First-principles data

Calculations on In<sub>2</sub>GaAs<sub>2</sub>Sb (P3m1) with optB86b-vdW yield a calculated energy band gap of 0.0 eV.

Calculations on In<sub>3</sub>ScO<sub>6</sub> (R-3) (on the lattice of Y3ScO6) with GW (G₀W₀@HSE06) yield a calculated energy band gap of 3.1 eV.

With PBEsol+DMFT, we obtain for NiCo<sub>2</sub>GeSi<sub>2</sub> (P4mm) (on the lattice of RuCo2GeSi2) a calculated energy band gap of 0.0 eV.

With HSE, we obtain for wurtzite cadmium sulfide (P6<sub>3</sub>mc) (+1% uniaxial strain along [0001]) a calculated energy band gap of 2.2 eV. Measurements on unstrained CdS (P63mc) find a band gap of 2.4 eV (bulk).

With HISS, we obtain for Hf2Zr2S3Se5 (P3m1) (-1.5% biaxial strain in the (0001) plane) a calculated energy band gap of 1.0 eV.

With HSE12+SOC, we obtain for Ga<sub>8</sub>PAs<sub>5</sub>Sb<sub>2</sub> (R3m) a calculated energy band gap of 0.4 eV.

Calculations on TiMo<sub>3</sub>S<sub>4</sub>Te<sub>4</sub> (P3m1) (+0.5% uniaxial strain along [11-20]) with r2SCAN+D3(BJ) yield a calculated energy band gap of 0.0 eV.

Calculations on PbZn<sub>3</sub>SSe<sub>3</sub> (Pmm2) with DD-PBE0 yield a calculated energy band gap of 1.4 eV.

With r²SCAN, we obtain for LuCuSe<sub>2</sub> (Pnma) (on the lattice of ScCuSe2) a calculated energy band gap of 1.4 eV.

With r2SCAN+rVV10, we obtain for In<sub>5</sub>NAs<sub>4</sub> (R3m) a calculated energy band gap of 0.0 eV.

With r²SCAN, we obtain for As<sub>4</sub>SiS<sub>8</sub> (F-43m) (at 1 GPa) a calculated energy band gap of 1.2 eV.

With PBE0, we obtain for LiAgAl<sub>2</sub>Te<sub>4</sub> (I-4) a calculated energy band gap of 3.3 eV.

With rVV10, we obtain for lead metatantalate (PbTa<sub>2</sub>O<sub>6</sub>) (C2/m) a calculated energy band gap of 3.1 eV.

With rVV10, we obtain for SrGe<sub>2</sub>Br<sub>3</sub>Cl<sub>3</sub> (Cm) (remark: doubtful: the cells may differ in a second way, such as a distortion that only some of them made, so their differences needn't come from the stated change) a calculated energy band gap of 2.4 eV.

Calculations on Al<sub>3</sub>Ga<sub>5</sub>P<sub>3</sub>As<sub>4</sub>Sb (Pm) with HSE yield a calculated energy band gap of 1.3 eV.

Calculations on CsLiHgF<sub>6</sub> (P3m1) with mTASK yield a calculated energy band gap of 0.0 eV.

Calculations on In3Ga3SSe5 (Cm) (+1% biaxial strain in the (001) plane) with r2SCAN+D3(BJ) yield a calculated energy band gap of 1.1 eV.

Calculations on KAu (Fm-3m) with RS-DDH yield a calculated energy band gap of 3.3 eV.

Calculations on Ba<sub>2</sub>ZrPdO<sub>6</sub> (Fm-3m) with HSE yield a calculated energy band gap of 2.9 eV.

With mTASK, we obtain for BaSrCa<sub>2</sub>O<sub>2</sub>Te<sub>2</sub> (P3m1) a calculated energy band gap of 4.4 eV.

With r2SCAN50, we obtain for Ba<sub>2</sub>CN<sub>2</sub>O (R-3m) (on the lattice of Sr2CN2O) a calculated energy band gap of 6.6 eV.

Calculations on TaVAu<sub>6</sub> (Cmmm) with HSEsol yield a calculated energy band gap of 0.0 eV.

With WC, we obtain for InAl2GaSb4 (I-4) a calculated energy band gap of 0.5 eV.

Calculations on open-framework silicon (Si24) with optB88-vdW yield a calculated energy band gap of 0.6 eV. In the lab, it shows a band gap of 1.35 eV (Si24, quasi-direct).

With DFT-LDA, we obtain for hafnium diselenide (HfSe<sub>2</sub>) (R-3m) (at 1 GPa) (remark: doubtful: the gap is so narrow that the bands may be crossed or inverted) a calculated energy band gap of 0.1 eV. When HfSe2 (1T) at ambient pressure is measured, the band gap is 1.1 eV (indirect).

Calculations on NbZnI<sub>4</sub> (C2/m) with HSE06+D3(BJ) yield a calculated energy band gap of 0.0 eV.

With GGA-PBEsol, we obtain for Sr<sub>2</sub>ZnBi<sub>2</sub> (Cmc2<sub>1</sub>) (remark: doubtful: the gap is so narrow that the bands may be crossed or inverted) a calculated energy band gap of 0.1 eV.

Calculations on MgCuGa (P-62m) with MS1 yield a calculated energy band gap of 0.0 eV.

With HSE06+D3(BJ), we obtain for tetradymite-type Bi<sub>2</sub>Te<sub>2</sub>Se (R-3m) (-1.5% uniaxial strain along [1-100]) a calculated energy band gap of 0.4 eV. In experiments on unstrained Bi2Te2Se (kawazulite, rhombohedral tetradymite-type, R-3m), the band gap is 0.3 eV (single crystal, 295 K, infrared reflectance with Kramers-Kronig analysis).

With HISS, we obtain for SrAuZn<sub>2</sub>Ge (I4mm) a calculated energy band gap of 0.0 eV.

With r²SCAN, we obtain for TiSi<sub>3</sub>O<sub>8</sub> (C2/m) a calculated energy band gap of 2.2 eV.

With sX-LDA, we obtain for Y<sub>6</sub>InBiO<sub>2</sub> (Fm-3m) a calculated energy band gap of 0.0 eV.